Simulation summary

formula & space group & system & experiment & theory & remark & result \\
\hline
HfHgN2 & P3m1 & - & - & hybrid DFT (HSE06) & - & ρ 12.11 g/cm^3; average nearest-neighbour interatomic distance 2.157 angstrom; unit-cell edge length a 3.326 angstrom; c lattice constant 5.828 angstrom; average nearest-neighbor distance at the 4-coordinate Hg site 2.373 angstrom \\
Cu5CrP & P4/mmm & - & - & DFT-PBEsol & not the ground state & ρ 7.446 g/cm^3; average nearest-neighbour interatomic distance 2.401 angstrom; unit-cell edge length a 3.767 angstrom; c lattice constant 6.297 angstrom; d_avg (Cu site to first-shell neighbours) 2.501 angstrom \\
Ga5AlN5As & P3m1 & - & - & r2SCAN+rVV10 & - & ρ 5.622 g/cm^3; average nearest-neighbour interatomic distance 1.974 angstrom; unit-cell edge length a 3.283 angstrom; c lattice constant 16.48 angstrom; d_avg (Al site to first-shell neighbours) 1.869 angstrom \\
Ba2ZnWO6 & Fm-3m & - & a = 8.118 Å (diffraction) & DFT-PBEsol & - & ρ 7.778 g/cm^3; average nearest-neighbour interatomic distance 2.135 angstrom; unit-cell edge length a 8.089 angstrom; average nearest-neighbor distance at the 6-coordinate Zn site 2.114 angstrom \\
CaBeO2 & I-42d & - & - & DFT-PBEsol & - & ρ 3.346 g/cm^3; average nearest-neighbour interatomic distance 1.827 angstrom; unit-cell edge length a 5.020 angstrom; c lattice constant 6.387 angstrom; average nearest-neighbor distance at the 4-coordinate Ca site 2.298 angstrom \\
CuK4RbAs2 & R-3m & - & - & hybrid DFT (HSE06) & - & ρ 2.958 g/cm^3; average nearest-neighbour interatomic distance 3.028 angstrom; unit-cell edge length a 5.736 angstrom; c lattice constant 26.91 angstrom; d_avg (As site to first-shell neighbours) 2.331 angstrom \\
ZrTiGe2Se2 & P4mm & - & - & DFT (r2SCAN) & - & ρ 6.716 g/cm^3; average nearest-neighbour interatomic distance 2.703 angstrom; unit-cell edge length a 3.664 angstrom; c lattice constant 8.147 angstrom; average nearest-neighbor distance at the 8-coordinate Ge site 2.700 angstrom \\
Ni6SiGe & P4/mmm & 33% unlike-species pairs, P4/mmm ordering & - & DFT (r2SCAN) & - & ρ 8.765 g/cm^3; average nearest-neighbour interatomic distance 2.451 angstrom \\
CrRu3 & Pm-3m & - & - & DFT-PBEsol & - & ρ 11.41 g/cm^3; average nearest-neighbour interatomic distance 2.634 angstrom; unit-cell edge length a 3.726 angstrom; average nearest-neighbor distance at the 12-coordinate Ru site 2.634 angstrom \\
Rb2KCs3Te6 & Imm2 & - & - & DFT-PBEsol & - & ρ 3.852 g/cm^3; average nearest-neighbour interatomic distance 3.264 angstrom; unit-cell edge length a 6.639 angstrom; b-axis lattice constant 17.11 angstrom; c lattice constant 10.43 angstrom; d_avg (Te site to first-shell neighbours) 2.788 angstrom \\
Al4MgLi & F-43m & - & - & DFT-PBEsol & - & ρ 2.092 g/cm^3; average nearest-neighbour interatomic distance 2.845 angstrom; unit-cell edge length a 7.617 angstrom; average nearest-neighbor distance at the 16-coordinate Li site 3.193 angstrom \\
Ga2Co2La & P4/nmm & - & - & DFT (r2SCAN) & - & ρ 7.737 g/cm^3; average nearest-neighbour interatomic distance 2.555 angstrom; unit-cell edge length a 4.169 angstrom; c lattice constant 9.786 angstrom; d_avg (Co site to first-shell neighbours) 2.417 angstrom \\
Ga2Mn6C & Fm-3m & - & - & DFT-PBEsol & - & ρ 7.851 g/cm^3; average nearest-neighbour interatomic distance 2.081 angstrom; unit-cell edge length a 7.411 angstrom; d_avg (Mn site to first-shell neighbours) 1.926 angstrom \\
Hg6S2SeTe3 & C2/m & - & - & DFT (r2SCAN) & - & ρ 9.510 g/cm^3; average nearest-neighbour interatomic distance 2.864 angstrom; unit-cell edge length a 7.108 angstrom; b-axis lattice constant 12.33 angstrom; c lattice constant 7.279 angstrom; conventional unit-cell parameter β 108.8 ° \\
Ba2Mg4NiPt & Pm & - & - & DFT-PBEsol & - & ρ 5.145 g/cm^3; average nearest-neighbour interatomic distance 2.829 angstrom; unit-cell edge length a 8.674 angstrom; b-axis lattice constant 8.131 angstrom; c lattice constant 8.675 angstrom; conventional unit-cell parameter β 98.02 ° \\
Pb3SeTe2 & I4/mmm & - & - & DFT (r2SCAN) & - & ρ 7.982 g/cm^3; average nearest-neighbour interatomic distance 3.149 angstrom; unit-cell edge length a 4.547 angstrom; c lattice constant 19.23 angstrom; average nearest-neighbor distance at the 6-coordinate Pb site 3.214 angstrom \\
Cu2MnSnS4 (copper manganese tin sulfide) & Aem2 & - & Cu2MnSnS4 (tetragonal, I-42m): density 4.38 g/cm³ & DFT (r2SCAN) & - & ρ 4.353 g/cm^3; average nearest-neighbour interatomic distance 2.307 angstrom; unit-cell edge length a 7.702 angstrom; b-axis lattice constant 7.851 angstrom; c lattice constant 10.83 angstrom; average nearest-neighbor distance at the 4-coordinate Mn site 2.412 angstrom \\
Ga2O3 (gallia) & C2/m & - & Ga2O3 (α, R-3c): density 6.4 g/cm³ & DFT-PBEsol & - & ρ 5.636 g/cm^3; average nearest-neighbour interatomic distance 1.886 angstrom; unit-cell edge length a 15.43 angstrom; b-axis lattice constant 3.024 angstrom; c lattice constant 8.437 angstrom; conventional unit-cell parameter β 122.7 ° \\
Pt2VSe3Te3 & P31m & - & - & r2SCAN+D3(BJ) & - & ρ 8.434 g/cm^3; average nearest-neighbour interatomic distance 2.561 angstrom; unit-cell edge length a 6.619 angstrom; c lattice constant 5.505 angstrom; average nearest-neighbor distance at the 3-coordinate V site 2.482 angstrom \\
AgRhSi2 & P21/m & - & - & DFT-PBEsol & - & ρ 7.286 g/cm^3; average nearest-neighbour interatomic distance 2.485 angstrom; unit-cell edge length a 3.527 angstrom; b-axis lattice constant 3.709 angstrom; c lattice constant 9.377 angstrom; conventional unit-cell parameter β 97.16 ° \\
BeZnSeTe & I-4m2 & - & - & hybrid DFT (HSE06) & - & ρ 5.130 g/cm^3; average nearest-neighbour interatomic distance 2.378 angstrom; unit-cell edge length a 7.971 angstrom; c lattice constant 11.45 angstrom \\
Ga2Al2Co2Mn & F222 & - & - & DFT-PBEsol & - & ρ 6.727 g/cm^3; average nearest-neighbour interatomic distance 2.422 angstrom; unit-cell edge length a 7.957 angstrom; b-axis lattice constant 7.966 angstrom; c lattice constant 11.41 angstrom \\
SnZr3S4Se4 & P3m1 & - & - & r2SCAN+D3(BJ) & - & ρ 4.723 g/cm^3; average nearest-neighbour interatomic distance 2.586 angstrom; unit-cell edge length a 7.493 angstrom; c lattice constant 6.049 angstrom; average nearest-neighbor distance at the 6-coordinate Sn site 2.654 angstrom \\
Sc2MnPt9 & I4/mmm & I4/mmm order with 67% unlike pairs & - & DFT (r2SCAN) & not the ground state & ρ 16.95 g/cm^3; average nearest-neighbour interatomic distance 2.785 angstrom; unit-cell edge length a 5.602 angstrom; c lattice constant 23.73 angstrom \\